Experiment gives unstrained Te (P3121) a volume of 33.94 Å³/atom (diffraction). With DFT (PBEsol), we obtain for cubic tellurium (Te) [Pm-3m] (-1.5% (110) biaxial strain) a volume of 30.9 Å³/atom.
With PET-MAD-S 1.6+D3(BJ) (machine-learned potential), we obtain for Ga3AlAsSb3 [R3m] (+3% biaxial strain in the (0001) plane) a volume of 28.2 Å³/atom.
With PET-MAD-S 1.6 (machine-learned potential), we obtain for tetragonal BaCaTi2O6 [P4/mmm] a volume of 12.1 Å³/atom.
With SevenNet-l3i5 (machine-learned potential), we obtain for hexagonal Na3Bi [P63/mmc] a volume of 31.8 Å³/atom.
Calculations on tetragonal TiSi4C5 [I-4m2] with vdW-DF-C09 yield a volume of 11.1 Å³/atom.
Measurements on AgGaTe2 (I-42d) find a volume of 29.51 Å³/atom (diffraction). With DFT (r2SCAN), we obtain for tetragonal silver gallium telluride (AgGaTe2) [I-42d] a volume of 30.6 Å³/atom.
Calculations on Fe3Ni2 [C2/m] with DFT (PBEsol) yield a volume of 10.9 Å³/atom.
Calculations on β-tin(IV) nitride (-3% [0001] uniaxial strain) with DFT (PBE) yield a volume of 16.9 Å³/atom.
With DFT-LDA, we obtain for hexagonal Nb2VN3 [P-6m2] a volume of 9.8 Å³/atom.
Calculations on Sn2STe [P4/mmm] (at 2 GPa) with DFT (PBE) yield a volume of 28.0 Å³/atom.
With rev-vdW-DF2, we obtain for rhombohedral SrPbPI [R3m] a volume of 33.1 Å³/atom.
Calculations on cubic GeSi7 [P-43m] (+1% [111] uniaxial strain) with DFT (PBE) yield a volume of 20.9 Å³/atom.
Experiment gives unstrained Ca2SiO4 (P21/c) a volume of 12.38 Å³/atom (diffraction). With rigid-ion Morse (force field), we obtain for K2NiF4-type C2S (+2% (110) biaxial strain) a volume of 11.3 Å³/atom.
Experimentally, CsPbI2Br (P21/m) has a volume of 48.16 Å³/atom (295 K, diffraction). Calculations on orthorhombic CsPbI2Br [Pmmm] (P21/m starting geometry) with DFT (PBEsol) yield a volume of 43.8 Å³/atom.
Calculations on orthorhombic HfWO5 [Pmn21] (at 10 gigapascals) with DFT (PBE) yield a volume of 13.7 Å³/atom.
In the lab, unstrained Au (Fm-3m) shows a volume of 16.88 Å³/atom (293 K, diffraction). Calculations on face-centered cubic gold (-1.5% (001) biaxial strain) with EAM (force field) yield a volume of 16.9 Å³/atom.
With PBE+D3(BJ), we obtain for monoclinic Zr2Se3Te [Cm] (-0.5% (100) biaxial strain) a volume of 25.3 Å³/atom.
Calculations on trigonal Sc2GaN3 [P-3m1] with DFT (PBEsol) yield a volume of 10.6 Å³/atom.
Calculations on VHfNbO6 [Cm] with DFT (PBE) yield a volume of 12.5 Å³/atom.
With DFT (r2SCAN), we obtain for CuPt-ordered In2PAs [R3m] a volume of 27.1 Å³/atom.
Calculations on rhombohedral Cs4InNbBr12 [R-3m] (-0.8% [11-20] uniaxial strain) with DFT (PBE) yield a volume of 40.1 Å³/atom.
With PET-OMat-S (machine-learned potential), we obtain for orthorhombic GeSiO4 [Cmmm] (+1.5% (001) biaxial strain) a volume of 9.1 Å³/atom.
When unstrained InP (F-43m) is measured, the volume is 25.03 Å³/atom (diffraction). With PET-OMAD-S+D3(BJ) (machine-learned potential), we obtain for zinc-blende indium(III) phosphide [F-43m] (-0.5% (001) biaxial strain) a volume of 24.6 Å³/atom.
Calculations on tetragonal Hg2V2OF6 [I41/amd] with PBE+U yield a volume of 14.8 Å³/atom.